Computed values

crystal; symmetry; theory; result; observed
MgIr2O4; No. 227; HSE; "calculated lowest direct bandgap 2.92 eV; calculated fundamental gap including spin–orbit effects 2.81 eV"; -
Cs3CuMgSF4; No. 11; HSE; calculated lowest direct bandgap 3.23 eV; -
tellurium trioxide; No. 166; HSE; "calculated lowest direct bandgap 2.46 eV; calculated fundamental gap including spin–orbit effects 2.35 eV"; TeO3 (VF3-type rhombohedral (phase I, beta-TeO3), R-3c): band gap 3.25 eV (powder)
CuBSe2; No. 33; HSE06+D3; "calculated lowest direct bandgap 2.90 eV; calculated fundamental gap including spin–orbit effects 2.62 eV; density 5.89 g/cc; energy relative to competing phases -32 meV atom⁻¹"; -
CdIn2GeP4; No. 121; r2SCAN+rVV10; calculated lowest direct bandgap 1.18 eV; -
La2Pd2O7; No. 227; HSE; calculated lowest direct bandgap 2.53 eV; -
Cm2MoO6; No. 13; r2SCAN+U; calculated lowest direct bandgap 1.59 eV; -
Cu2CdSnSeS3; Cm; HSE; calculated lowest direct bandgap 0.97 eV; -
silicon disulfide; No. 142; HSE; calculated lowest direct bandgap 3.64 eV; -
Cu3TaTeSe3; No. 160; HSEsol; "calculated lowest direct bandgap 2.82 eV; density 6.55 g/cc; energy relative to competing phases -1 meV atom⁻¹"; -
Ca3SnO; No. 194; HSE; "calculated lowest direct bandgap 0.80 eV; calculated fundamental gap including spin–orbit effects 0.71 eV"; -
BiGaO3; No. 161; r2SCANh; "calculated lowest direct bandgap 4.50 eV; density 9.01 g/cc; energy relative to competing phases 58 meV atom⁻¹"; -
OsTeSe; P213; HSE; calculated lowest direct bandgap 0.78 eV; -
SrPtO3; No. 63; HSE; calculated lowest direct bandgap 2.82 eV; -
NaMnSi2O6; No. 15; HSE; calculated lowest direct bandgap 3.00 eV; -
ZnInBr3; Pnma; HSE; calculated lowest direct bandgap 2.75 eV; -